full-Heusler VRu₂Si | MS-B86bl (remark: not the ground state) | volume 12.9 Å3/atom
TiCoGe (space group P6̄2m), (0001) biaxial strain, ε = +2.4% | PET-OMat-S (machine-learned potential) | elastic strain energy 8.888 meV/atom | mean in-plane stress (negative in compression) 3.752 GPa
MgCuF₄ (space group P2₁/c), lattice fixed to that of MgAgF₄ | DFT (r2SCAN) (remark: doubtful: two programs disagree under PBEsol) | mean NN distance 1.960 Å | mean Cu-site bond distance (CN = 4) 1.969 Å
TaW₂VP₄ (space group C2) | revTPSS | density of states N(E) averaged over approximately E_F ± 0.2 eV 0.470 states/eV per atom
ordered Cd₀.₂₅Hg₀.₂₅Zn₀.₅Se (space group Cm), +1% axial strain in the [100] direction | DFT (PBEsol) | elastic strain energy 0.436 meV/atom | axial stress under uniaxial loading (tensile positive) 0.556 GPa
MgGa₂Se₂Te₂ (space group C2), (100) biaxial strain, ε = +2% | DFT (r2SCAN) | static ε_r 9.6
SrCu₂SiAs (space group I4mm) | DFT (PBEsol) | (ρλ)_ab 17.29 10⁻¹⁶ Ω m² | out-of-plane (c-axis) ρλ product 21.13 10⁻¹⁶ Ω m² | ν (Hill average) 0.234 | polycrystalline P-wave velocity 5.179 km/s | transverse wave speed c_T in a polycrystalline solid 3.051 km/s | Debye temperature from elastic wave velocities 388.7 K
ordered Sn₀.₃₇₅Si₀.₁₂₅Ge₀.₅ (space group Amm2), (100) biaxial strain, ε = -0.5% | DFT (PBEsol) | volume 26.6 Å3/atom
Rh₂In₃Sn (space group Fmm2) | DFT (r2SCAN) | heat of formation -0.40 eV/atom
W₂TiB₂ (space group P4/mbm) | LAK | density of states N(E) averaged over approximately E_F ± 0.2 eV 0.198 states/eV per atom
ordered K₀.₅Na₀.₅CaBr₃ (space group R3) | DFT (PBEsol) | average electron effective mass 0.34 m_0
AuCu₄In (space group F4̄3m) | DFT (r2SCAN) (remark: without LO-TO splitting) | top zone-centre optical mode 313 cm-1
Cu2CdSnSe3Te (space group Cm) | hybrid DFT (HSE06) | heat of formation -0.46 eV/atom
Sc₂HfN (space group Immm) | hybrid DFT (HSE06) | volume 18.2 Å3/atom
Sr3As2 (space group P-3m1) | DFT-LDA | Debye temperature from elastic wave velocities 223.0 K
wurtzite MgTe (space group P6₃mc), (0001) biaxial strain, ε = -1.5% | hybrid DFT (HSE06) | volume 33.1 Å3/atom; vs measured: unstrained MgTe (P63mc): volume = 32.42 Å³/atom (diffraction)